With PBEsol, we obtain for Mg3Zn2S3Se2 [R3m, #160] (P = 1 GPa) a lowest q = 0 optical phonon frequency ν_opt (minus sign if imaginary) of 31.24 cm⁻¹, an orientationally averaged electronic relative permittivity εr,∞ of 5.264, a polarization-averaged long-wavelength refractive index of 2.294 and an optical birefringence (extraordinary minus ordinary) of -0.079. With PBEsol+D3(BJ), we obtain for SbBr3 [P-1, #2] (P = 4 GPa) a calculated bandgap energy of 1.8 eV. Calculations on Pd3RuSi8 [Pm-3m, #221] with HSE06 yield a calculated bandgap energy of 0.0 eV. Calculations on Fr5CuO2Po [P4/mmm] (+1% uniaxial strain along [110]) with PBEsol yield a strain energy of 0.212 meV atom⁻¹ and a uniaxial stress (tension positive) of 0.182 GPa. Calculations on Mg6ZrS8 [Fm-3m] with PET-OMAD-S+D3(BJ) (machine-learned potential) yield a lowest q = 0 optical phonon frequency ν_opt (minus sign if imaginary) of 96.49 cm⁻¹, a direction-averaged lattice contribution to the thermal conductivity at 300 K of 5.577 W/m-K and an average lattice thermal conductivity of the isotopically pure crystal at 300 K of 5.673 W/m-K. With HSE06, we obtain for MgCdRh2N2 [P4/mmm, #123] a c33 of 681.1 GPa, a c44 of 38.52 GPa, a Poisson's ratio (Hill) of 0.333, a polycrystalline longitudinal elastic wave velocity vl of 5.344 km/s, a vt (polycrystal) of 2.676 km/s and a θD from elastic constants of 374.4 K. Calculations on MgAlIn2 [I-4m2, #119] ((001)-plane biaxial strain: -3%) with LAK yield a calculated bandgap energy of 0.0 eV. Calculations on Li2CdSnS4 [I-42m, #121] with r2SCAN+D3(BJ) yield an orientationally averaged electronic relative permittivity εr,∞ of 4.689, a polarization-averaged long-wavelength refractive index of 2.166 and an optical birefringence (extraordinary minus ordinary) of -0.088. Calculations on MgInBr2Cl [P4/mmm, #123] (+2% [110] uniaxial strain) with SevenNet-0 (machine-learned potential) yield a lowest q = 0 optical phonon frequency ν_opt (minus sign if imaginary) of -50.48 cm⁻¹. With r2SCAN, we obtain for Ba4PdPt3Te4 [C2, #5] a vt (polycrystal) of 1.739 km/s and a θD from elastic constants of 188.2 K. With r2SCAN+rVV10, we obtain for VNiC [P-62m] a net magnetic moment μ of 0.2 μB per atom. Measurements on CrSi2 (P6222) find a volume of 12.02 Å³/atom (diffraction). With PBEsol, we obtain for C40 CrSi2 a volume per atom of 12 Å³/atom. Calculations on CuAg2C3N3S3 [Cm, #8] ((001)-plane biaxial strain: +1.2%) with PBEsol yield a lowest q = 0 optical phonon frequency ν_opt (minus sign if imaginary) of 40.18 cm⁻¹, an orientationally averaged electronic relative permittivity εr,∞ of 4.132 and a polarization-averaged long-wavelength refractive index of 2.033. With r2SCAN, we obtain for CuTaN2 [P4/mmm] a heat of formation of -0.4 eV atom⁻¹. With LAK, we obtain for Ba2CrNbS4O2 [I4/mmm, #139] (remark: not the ground state; doubtful: it includes the strain energy of another functional's geometry) a heat of formation of -2.1 eV atom⁻¹. With PBEsol, we obtain for LaScCu2O4 [P-3m1, #164] a shear modulus (VRH average) of 26.25 GPa, a polycrystalline Young's modulus (Hill) of 73.39 GPa, a c11 of 151.7 GPa, a c12 of 79.60 GPa and a c13 of 98.77 GPa. With MACE-MPA-0 (machine-learned potential), we obtain for YCuMnGe2 [I-4m2, #119] (+1.5% [110] uniaxial strain) a lowest q = 0 optical phonon frequency ν_opt (minus sign if imaginary) of 90.94 cm⁻¹. In experiments on unstrained AlN (P63mc), the static permittivity is 9. With AM05, we obtain for AlN [Fm-3m, #225] (-3.6% biaxial strain parallel to (001), zero out-of-plane strain) an εs of 15. With MACE-MPA-0 (machine-learned potential), we obtain for CrGe [P213, #198] a volume per atom of 14 Å³/atom. Calculations on NbMn4Pb [F-43m] with rSCAN (remark: doubtful: it includes the strain energy of another functional's geometry) yield a heat of formation of 0.2 eV atom⁻¹. With r2SCAN+D3(BJ), we obtain for Pt2BrCl5I2 [Cm, #8] (remark: doubtful) a heat of formation of -0.6 eV atom⁻¹. With LDA, we obtain for LiMgPtSb [F-43m, #216] a DOS near EF (about ±0.2 eV) of 0.112 states/eV per atom. With r2SCAN, we obtain for LaYSbSe [P2/m, #10] a mass per unit volume of 6.027 g/cm3, a mean NN distance of 3.060 Å, an a-axis lattice constant of 7.527 Å, a b of 4.386 Å, a lattice parameter c of 7.594 Å and a ∠(a, c) of the conventional cell of 109.6 °. With HSE06, we obtain for RbCsO [F-43m] a volume per atom of 29 Å³/atom.